Calculated properties

With r2SCAN, we obtain for Lu<sub>2</sub>ZrF<sub>10</sub> (P2<sub>1</sub>, monoclinic) a formation energy of -4.21 eV/atom.
Calculations on KPaO<sub>3</sub> (P4/mbm, tetragonal) with HSE06 yield a calculated least direct gap of 5.23 eV.
Calculations on Ba<sub>2</sub>PtH<sub>2</sub>S (P-6m2, hexagonal) with r2SCAN yield a magnetic moment of 0.00 μB/atom.
With derived from a calculation of effective masses (r2SCAN on HSE06+D3's structure, without spin-orbit coupling), we obtain for LuTeI (Pmmn, orthorhombic) a mean hole mass within the layers in r2SCAN of 0.32 mₑ.
With r2SCAN, we obtain for tetragonal LiYO<sub>2</sub> an electronic permittivity of 3.53, a lowest optical vibration of -56 cm⁻¹ and a highest vibration at Γ, with the longitudinal shift of 697 cm⁻¹.
With HSE06, we obtain for cesium selenide (Fdd2, orthorhombic) a calculated least direct gap of 3.06 eV.
Calculations on SrTiGeO<sub>5</sub> (P2<sub>1</sub>/c, monoclinic) with r2SCAN yield a volume of 12.8 Å³/atom. In the lab, it shows a volume of 12.75 Å³/atom (diffraction).
Calculations on La<sub>3</sub>O<sub>3</sub>(BO<sub>3</sub>) (Cmc2<sub>1</sub>, orthorhombic) with HSE06 yield a calculated least direct gap of 3.85 eV.
With r2SCAN+rVV10, we obtain for Bi2In2Te2Se3 (R-3m) a formation energy of -0.43 eV/atom.
With r2SCAN+rVV10, we obtain for SrAl2C2 (P-3m1) a formation energy of -0.24 eV/atom.
With r2SCAN+U, we obtain for ScWO<sub>4</sub> (Cmmm, orthorhombic) a formation energy of -2.92 eV/atom.
With r2SCAN+rVV10, we obtain for LiPbP (P6<sub>3</sub>/mmc, hexagonal) a formation energy of -0.28 eV/atom.
With r2SCAN+rVV10, we obtain for zinc indium selenide (R3m, rhombohedral) (remark: or more) a hole mass in the heaviest direction of 50 mₑ.
Calculations on ordered NaCaI<sub>1.5</sub>Br<sub>1.5</sub> (R32, rhombohedral) with r2SCAN yield a formation energy of -1.85 eV/atom.
Calculations on MoBeGe (Cmcm) with r2SCAN yield an energy above competing phases of 51 meV/atom and a states at Fermi level of 0.23 per eV per atom.
Calculations on PbGe<sub>2</sub>S<sub>3</sub> (Pnma, orthorhombic) with r2SCAN+rVV10 yield a formation energy of -0.41 eV/atom.
Calculations on LiNbRhIn (F-43m) with r2SCAN yield a magnetic moment of 0.00 μB/atom.
Calculations on InCl3 (P63/mmc) with HSE06 yield a calculated band gap of 4.18 eV.
Calculations on PtCdPb (F-43m) with r2SCAN with the coupling to phonons yield a Sommerfeld coefficient γ in r2SCAN of 3.47 mJ/(mol K²).
With PBEsol, we obtain for BaGaGe (P3m1, trigonal) a density of 5.75 g/cm³ and a states at Fermi level of 0.49 per eV per atom.
With HSE06, we obtain for Rb2CdO2 (Pbcn) a calculated band gap of 2.68 eV.
Calculations on Zr<sub>2</sub>CuSb<sub>3</sub> (P-4m2, tetragonal) with PBEsol, quasi-harmonic to first order yield a mean linear thermal expansion at 300 K by PBEsol of 10.8 10⁻⁶/K, a mean linear thermal expansion from 300 to 1000 K by PBEsol of 11.2 10⁻⁶/K, a mean Grüneisen parameter at 300 K by PBEsol of 1.76 and a thermal pressure coefficient at 300 K by PBEsol of 3.32 MPa/K.
Calculations on ThIrSb (F-43m, cubic) with r2SCAN+rVV10 yield a magnetic moment of 0.00 μB/atom.
Calculations on Ca2N (R-3m) (wavelength: 633, thickness: 200) with PBEsol, from the optical spectrum yield a plasma energy of the free electrons of 2.69 eV. Measurements on it find a plasma energy of 2.78 eV (Drude-Lorentz fit to reflectivity).